In the lab, PbS (Fm-3m) shows a volume of 26.15 Å³/atom (diffraction). When galena (PbS) is calculated with optB88-vdW, the cell volume per atom is 27.4 A^3/atom.